DFT results

Calculations on Ga2SeTe2 (Imm2) (+2% biaxial strain in the (001) plane) with GGA-PBEsol yield a lowest q = 0 optical phonon frequency ν_opt (minus sign if imaginary) of 44.45 1/cm.

With r2SCAN meta-GGA, we obtain for ZrNbAs (I4/mmm) a lowest q = 0 optical phonon frequency ν_opt (minus sign if imaginary) of 110.5 1/cm.

With GGA-PBEsol, we obtain for the potassium barium molybdenum oxide K2BaMo2O8 (R-3m) (-2% uniaxial strain along [1-100]) a lowest q = 0 optical phonon frequency ν_opt (minus sign if imaginary) of -39.22 1/cm, an average electronic part of the relative permittivity of 3.147 and a n_∞ (orientational average) of 1.774.

With PET-OMat-S (machine-learned potential), we obtain for Hg6S3Se2Te (P31m) a lowest q = 0 optical phonon frequency ν_opt (minus sign if imaginary) of 21.23 1/cm.

Calculations on chalcopyrite CdSnAs2 (I-42d) with GGA-PBEsol yield a lowest q = 0 optical phonon frequency ν_opt (minus sign if imaginary) of 40.03 1/cm.

With HSE06 hybrid DFT, we obtain for the strontium lead telluride SrPb2Te3 (P-3m1) a lowest q = 0 optical phonon frequency ν_opt (minus sign if imaginary) of 38.69 1/cm.

Calculations on the indium selenide InSe (Pnnm) with GGA-PBEsol (remark: doubtful: it relaxed to a cell whose proportions differ from the given one's by over 8%) yield a lowest q = 0 optical phonon frequency ν_opt (minus sign if imaginary) of 35.10 1/cm, an average electronic part of the relative permittivity of 14.54 and a n_∞ (orientational average) of 3.813. As measured, InSe (layered, R3m) has an electronic permittivity of 7 (along c, reflectivity).

With MACE-MPA-0 (machine-learned potential), we obtain for W2MoC2Si (Amm2) a lowest q = 0 optical phonon frequency ν_opt (minus sign if imaginary) of 77.39 1/cm.

Calculations on Ti2AlC (R-3m) (-1.5% biaxial strain in the (11-20) plane) with PET-OMat-S (machine-learned potential) yield a lowest q = 0 optical phonon frequency ν_opt (minus sign if imaginary) of 186.7 1/cm.

Calculations on Sb3S2 (I4/mmm) with vdW-DF2 yield a lowest q = 0 optical phonon frequency ν_opt (minus sign if imaginary) of -118.3 1/cm.

Calculations on wurtzite HgS with rev-vdW-DF2 yield a lowest q = 0 optical phonon frequency ν_opt (minus sign if imaginary) of 19.85 1/cm.

With PET-OMat-S (machine-learned potential), we obtain for B3N2P (I-4m2) (+4.5% uniaxial strain along [100]) a lowest q = 0 optical phonon frequency ν_opt (minus sign if imaginary) of 311.1 1/cm, a mean κ_lat (T = 300 K) of 92.94 W/m-K, a κ_lat ⊥ c at 300 K of 106.7 W/m-K, a κ_ph ∥ c at 300 K of 65.34 W/m-K and an isotropic average of the lattice thermal conductivity tensor at 300 K in the absence of isotopic disorder of 99.47 W/m-K.